DFT results

With DFT-HSE06, we obtain for Na2ScBiSe2S2 (No. 10) (+1% biaxial strain in the (001) plane) a volume per atom of 24 A^3/atom.

Experimentally, CoSe2 (Pa-3) at ambient pressure has a volume of 16.76 Å³/atom (diffraction). Calculations on CoSe2 (No. 12) (at 6 GPa) with r²SCAN+rVV10 yield a volume per atom of 16 A^3/atom.

Calculations on Ti6Fe5Al (No. 71) with DFT-r2SCAN yield a volume per atom of 13 A^3/atom.

With DFT-PBEsol, we obtain for ordered Hf2.5Zr0.5GaO (No. 38) a volume per atom of 16 A^3/atom.

Calculations on Ru3PtAl4 (No. 166) (-1.5% biaxial strain in the (0001) plane) with DFT-r2SCAN yield a volume per atom of 13 A^3/atom.

Calculations on ZnHf4In5 (No. 123) with MACE-MPA-0 (machine-learned potential) yield a volume per atom of 21 A^3/atom.

When C7H7NO2S4 (P21/c) at ambient pressure is measured, the volume is 11.97 Å³/atom (100 K, diffraction). With r²SCAN+D4, we obtain for C7H7NO2S4 (P21/c) (at 3 GPa) a volume per atom of 10 A^3/atom.

With DFT-PBEsol, we obtain for Pt3SSe3Te2 (No. 8) (+1% biaxial strain in the (001) plane) a volume per atom of 21 A^3/atom.

With DFT-PBEsol, we obtain for HfTi2Zn2Al2 (No. 12) (+0.75% biaxial strain in the (001) plane) a volume per atom of 16 A^3/atom.

With DFT (LDA), we obtain for CsTlF2 (No. 38) a volume per atom of 23 A^3/atom.

With DFT-PBEsol, we obtain for Nd2Ru2Al2C (No. 12) a volume per atom of 19 A^3/atom.

Experiment gives FeCN2 (P63/mmc) a volume of 10.87 Å³/atom (293 K, diffraction). Calculations on FeCN2 (No. 194) with DFT-r2SCAN (remark: not the ground state) yield a volume per atom of 10 A^3/atom.

With DFT-PBEsol, we obtain for Sc2FeVO6 (No. 146) (-2.4% biaxial strain in the (0001) plane) (remark: doubtful) a volume per atom of 10 A^3/atom.

Calculations on Pt2Al3 (No. 164) (-2.4% uniaxial strain along [0001]) with DFT (LDA) yield a volume per atom of 15 A^3/atom.

Calculations on PuCo3C (No. 221) with DFT-PBEsol yield a volume per atom of 12 A^3/atom.

Calculations on Ti4ZnRh (No. 129) (at 16 GPa) with DFT-PBEsol yield a volume per atom of 14 A^3/atom.

Calculations on LiAgC2 (No. 187) (+1.5% biaxial strain in the (0001) plane) with DFT-HSE06 yield a volume per atom of 17 A^3/atom.

With DFT-PBEsol, we obtain for Y3TaSe7 (No. 63) a volume per atom of 26 A^3/atom.

As measured, BaMgF4 (Cmc21) has a volume of 14.47 Å³/atom (150 K, diffraction). Calculations on BaMgF4 (No. 63) with DFT-r2SCAN yield a volume per atom of 14 A^3/atom.

Calculations on CaYCu4 (No. 216) with MS-PBEl yield a volume per atom of 17 A^3/atom.

Calculations on ordered Cd0.8Mg0.2S0.2Te0.8 (No. 160) with DFT-PBEsol yield a volume per atom of 32 A^3/atom.

Calculations on ordered SrAgP0.5Sb0.5 (No. 187) with HSE12s+SOC yield a volume per atom of 26 A^3/atom.

Calculations on ZrPdSi (No. 62) with r²SCAN+D3(BJ) yield a volume per atom of 16 A^3/atom.

Calculations on V4NbGa3 (No. 139) with DFT-r2SCAN yield a volume per atom of 14 A^3/atom.

Calculations on Zr3CN2 (No. 194) with PET-OMat-S (machine-learned potential) yield a volume per atom of 12 A^3/atom.

Experiment gives TaGe2 (P6222) a volume of 15.79 Å³/atom (diffraction). Calculations on TaGe2 (P4/nmm) with DFT-HSE06 yield a volume per atom of 17 A^3/atom.

Calculations on Hf3CdC2 (No. 194) (+0.8% biaxial strain in the (11-20) plane) with DFT-r2SCAN yield a volume per atom of 16 A^3/atom.

With BLYP, we obtain for Rh4CuAl5 (No. 123) a volume per atom of 14 A^3/atom.

Measurements on PbBPO5 (P3121) at ambient pressure find a volume of 11.55 Å³/atom (diffraction). With DFT-HSE06, we obtain for stillwellite-type PbBPO5 (at 3 GPa) a volume per atom of 12 A^3/atom.

With HISS, we obtain for IrNi4Ag (P3m1) a volume per atom of 13 A^3/atom.

With WC, we obtain for Ni3AgSn2Sb (No. 8) (at 8 GPa) a volume per atom of 16 A^3/atom.

Calculations on MgCdSe2 (P-6m2) with PBEsol+D3(BJ) yield a volume per atom of 25 A^3/atom.